orthorhombic EuMnO3 by r²SCAN+rVV10 => magnetization M 0.6 μ_B/atom
Al4CaO7 (space group C2/c) by HSE06+D3 => unit-cell parameter a 12.757 Å, lattice parameter b 8.820 Å, lattice parameter c 5.408 Å, β 106.40 degrees; vs experiment: a = 12.886, b = 8.883, c = 5.442 Å (295 K, powder X-ray diffraction, on the paper's own axes)
hcp Y (space group P63/mmc) by BLYP => spin magnetic moment μ_S on the yttrium atom 0.00 μB
L10 HgPt by DFT (LDA) => formation energy per atom 0.0 eV/atom
IrNb (space group P4/mmm) by revPBE => bulk modulus B_0 252 GPa; vs experiment: bulk modulus 301 GPa (CuAu type)
Bi2Ca (space group Cmcm) by DFT-r2SCAN => longitudinal wave velocity v_l 2.75 km/s, shear-wave speed 1.46 km/s, θ_Debye 152 K; vs experiment: Debye temperature 157 K (orthorhombic ZrSi2 type, single crystal, calorimetric, low-temperature specific heat in 500 Oe)
B2 AlCo by DFT-r2SCAN => effective isotropic shear modulus μ 137 GPa, isotropic Young's modulus 327 GPa, aggregate Poisson's ratio 0.192, elastic tensor component C11 323 GPa, elastic tensor component C12 104 GPa, elastic tensor component C13 104 GPa; vs experiment: Young's modulus 294 GPa (B2)
GdFeO3-type BaS3Zr by r²SCANh (remark: of the electrons alone, at long wavelengths) => refraction index 2.75, linear birefringence 0.0182
BrSSb (space group Pnma) by MS2 => theoretical direct gap E_g^dir 2.05 eV; vs experiment: band gap 2.22 eV
LiNO3 (space group R-3c) by LAK => unit-cell parameter a 4.673 Å, lattice parameter c 14.933 Å; vs experiment: a = 4.692, c = 15.22 Å
Ba4O10Ru3 (space group Cmce) by BEEF-vdW => formation energy per atom -2.0 eV/atom
CsS2Sb (space group P21/c), on the r2SCAN+rVV10 structure by LC-ωPBE => theoretical direct gap E_g^dir 7.32 eV
layered perovskite O4RuSr2 by PBE+D3 => magnetization M 0.0 μ_B/atom
NNb (space group Fm-3m) by rVV10 => elastic tensor component C33 626 GPa, elastic tensor component C44 64.6 GPa, elastic tensor component C66 64.6 GPa; vs experiment: C44 117 GPa (295 K, neutron scattering)
Ge3O11Pb5 (space group P3) by r²SCAN+D3 => unit-cell parameter a 10.205 Å, lattice parameter c 10.655 Å; vs experiment: a = 10.19, c = 10.624 Å (ferroelectric, trigonal P3)
Sr2YNbO6 (space group P21/c) by revPBE+D3 => theoretical E_g 3.4 eV; vs experiment: band gap 3.9 eV (powder, diffuse reflectance)